At the MS0 level, a neutral H interstitial in BiCsF6Rb2 [#146] (40-atom cell, from the pure elements) (remark: doubtful: it includes the strain energy of another functional's geometry) shows a defect formation energy of 2.32 eV.

According to GGA-PBEsol, the (10-11) surface of Ti4In3 [P63/m] (7.8 Å film) has a DOS within ~0.2 eV of E_F of 1.225 states/eV per atom.

At the GGA-PBEsol level, Cd2MgO4Zn [#12] (remark: doubtful) shows a direction-averaged hole mass m_h (harmonic mean) of 0.875 m₀.

At the r²SCAN level, NbSn2 [#70] shows a mean atomic volume of 22.5 Å3/atom. In experiments on it, the volume is 22.12 Å³/atom (diffraction).